Simulation summary

cubic Mg$_{2}$GeSe$_{4}$ (Fd-3m, #227), at 1.5 GPa by r2SCAN => min. optical phonon freq. at Γ (imag. as negative) 65.88 1/cm
Hg5S4Te (R3m) by PET-MAD-S 1.6 (machine-learned potential) => min. optical phonon freq. at Γ (imag. as negative) 16.34 1/cm
monoclinic V$_{2}$Pd$_{8}$NiRu (C2/m, #12), +1.6% uniaxial strain along [010] by r2SCAN => min. optical phonon freq. at Γ (imag. as negative) -93.65 1/cm
SnGe13 (I-4m2) by r2SCAN => min. optical phonon freq. at Γ (imag. as negative) 46.57 1/cm, directionally averaged lattice thermal conductivity κ$_{L}$ at 300 K 30.26 W/(m·K), basal-plane (⊥ c) lattice thermal conductivity at T = 300 K 35.15 W/(m·K), κ$_{l}$,avg (300 K, no isotope scattering) 33.45 W/(m·K)
tetragonal SrIr$_{2}$B$_{2}$N (I4/mmm, #139), at 5 GPa by HSE06 => min. optical phonon freq. at Γ (imag. as negative) 124.9 1/cm
trigonal InGa$_{7}$Se$_{6}$S$_{2}$ (P3m1, #156) by rVV10 => min. optical phonon freq. at Γ (imag. as negative) 12.88 1/cm
cubic Ni$_{8}$N (Fm-3m, #225) by r2SCAN => min. optical phonon freq. at Γ (imag. as negative) 101.6 1/cm
rhombohedral Mg$_{2}$Zn$_{3}$S$_{4}$Te (R3m, #160) by PBEsol => min. optical phonon freq. at Γ (imag. as negative) 23.96 1/cm, directionally averaged lattice thermal conductivity κ$_{L}$ at 300 K 5.255 W/(m·K), basal-plane (⊥ c) lattice thermal conductivity at T = 300 K 6.897 W/(m·K), κ$_{l}$,avg (300 K, no isotope scattering) 5.414 W/(m·K)
tetragonal Mn$_{3}$Co$_{4}$Sn (I4/mmm, #139) by PBEsol => min. optical phonon freq. at Γ (imag. as negative) 156.3 1/cm
tetragonal CaCu$_{2}$Zn$_{2}$B (P4/mmm, #123) by HISS => min. optical phonon freq. at Γ (imag. as negative) -93.67 1/cm
BAl2N3 (Cc) by r2SCAN => min. optical phonon freq. at Γ (imag. as negative) 258.4 1/cm, average ε$_{∞}$ 4.483, direction-averaged n(0) 2.117
IrPt2 (P-3m1) by BEEF-vdW => min. optical phonon freq. at Γ (imag. as negative) 75.89 1/cm
tetragonal Ag$_{3}$Pt$_{4}$Zn (I4/mmm, #139), on the lattice of Mg3Pt4Zn by PBEsol => min. optical phonon freq. at Γ (imag. as negative) 83.55 1/cm
Ta2Si3C4Ge (I-4m2) by HSE06 => min. optical phonon freq. at Γ (imag. as negative) 61.38 1/cm
orthorhombic Cs$_{2}$TiSe$_{3}$ (Cmcm, #63) by r2SCAN => min. optical phonon freq. at Γ (imag. as negative) 30.93 1/cm
cubic magnesium orthogermanate (Mg$_{2}$GeO$_{4}$) (Fd-3m, #227), -3% uniaxial strain along [001] by vdW-DF2 => min. optical phonon freq. at Γ (imag. as negative) 190.9 1/cm
tetragonal AgCuZnPbSe$_{4}$ (I-4, #82) by r2SCAN => min. optical phonon freq. at Γ (imag. as negative) 41.26 1/cm, directionally averaged lattice thermal conductivity κ$_{L}$ at 300 K 2.572 W/(m·K), basal-plane (⊥ c) lattice thermal conductivity at T = 300 K 2.537 W/(m·K), lattice thermal conductivity κ$_{L}$ along c at 300 K 2.642 W/(m·K), κ$_{l}$,avg (300 K, no isotope scattering) 2.582 W/(m·K)
tetragonal gallium monophosphide (GaP) (P4$_{2}$/mnm, #136) by PBEsol => min. optical phonon freq. at Γ (imag. as negative) 27.68 1/cm, directionally averaged lattice thermal conductivity κ$_{L}$ at 300 K 44.53 W/(m·K), basal-plane (⊥ c) lattice thermal conductivity at T = 300 K 38.85 W/(m·K), lattice thermal conductivity κ$_{L}$ along c at 300 K 55.91 W/(m·K), κ$_{l}$,avg (300 K, no isotope scattering) 46.39 W/(m·K) [experiment: GaP (F-43m): thermal conductivity 110 W/(m K) (300 K), thermal conductivity 110 W/(m K) (300 K)]
monoclinic Nb$_{2}$TiMo (C2/m, #12) by PET-MAD-S 1.6 (machine-learned potential) => min. optical phonon freq. at Γ (imag. as negative) 114.7 1/cm
trigonal Ga$_{2}$Al$_{2}$N$_{3}$As (P3m1, #156) by HSE06 => min. optical phonon freq. at Γ (imag. as negative) 60.91 1/cm
hcp elemental ruthenium by HSE06 => min. optical phonon freq. at Γ (imag. as negative) 210.3 1/cm
tetragonal CaTiNbIr$_{2}$ (I-4m2, #119) by PBEsol => min. optical phonon freq. at Γ (imag. as negative) 112.9 1/cm, phonon contribution to the basal-plane electrical resistivity at 300 K 26.46 μΩ-cm, c-axis electron-phonon resistivity at 300 K 29.25 μΩ-cm, total EPC strength λ 0.269, electron mean free path λ (300 K) 7.024 nm
monoclinic AgAuS$_{2}$ (C2/m, #12), +2% uniaxial strain along [100] by r²SCAN+D3(BJ) => min. optical phonon freq. at Γ (imag. as negative) 40.93 1/cm
orthorhombic MgGe$_{2}$O$_{5}$ (Cmcm, #63) by SevenNet-l3i5 (machine-learned potential) => min. optical phonon freq. at Γ (imag. as negative) 112.0 1/cm
Sc2InAlN4 (P3m1) by r2SCAN => min. optical phonon freq. at Γ (imag. as negative) 86.53 1/cm, directionally averaged lattice thermal conductivity κ$_{L}$ at 300 K 33.67 W/(m·K), basal-plane (⊥ c) lattice thermal conductivity at T = 300 K 39.95 W/(m·K), lattice thermal conductivity κ$_{L}$ along c at 300 K 21.09 W/(m·K), κ$_{l}$,avg (300 K, no isotope scattering) 33.73 W/(m·K)
LuBi2O4Cl (P4/mmm), on the lattice of SmBi2O4Cl by r2SCAN => min. optical phonon freq. at Γ (imag. as negative) 52.84 1/cm
O (P42/mnm), at 3 GPa by HSE06+D3 (remark: doubtful: two programs disagree under rVV10) => min. optical phonon freq. at Γ (imag. as negative) 40.81 1/cm
orthorhombic Au$_{2}$SnSSe$_{2}$ (Cmc2$_{1}$, #36) by PET-MAD-S 1.6 (machine-learned potential) (remark: doubtful: it relaxed to a cell whose proportions differ from the given one's by over 8%) => min. optical phonon freq. at Γ (imag. as negative) 28.29 1/cm
InB5P4As2 (P3m1) by PBEsol => min. optical phonon freq. at Γ (imag. as negative) 30.08 1/cm
Mg3Y4Al (P4/mmm) by MACE-MPA-0 (machine-learned potential) => min. optical phonon freq. at Γ (imag. as negative) 68.30 1/cm
GeO (Imm2), at 2 GPa by rVV10 => min. optical phonon freq. at Γ (imag. as negative) 120.2 1/cm
Be4MgSe4Te (Imm2) by PET-OMat-S (machine-learned potential) => min. optical phonon freq. at Γ (imag. as negative) 50.00 1/cm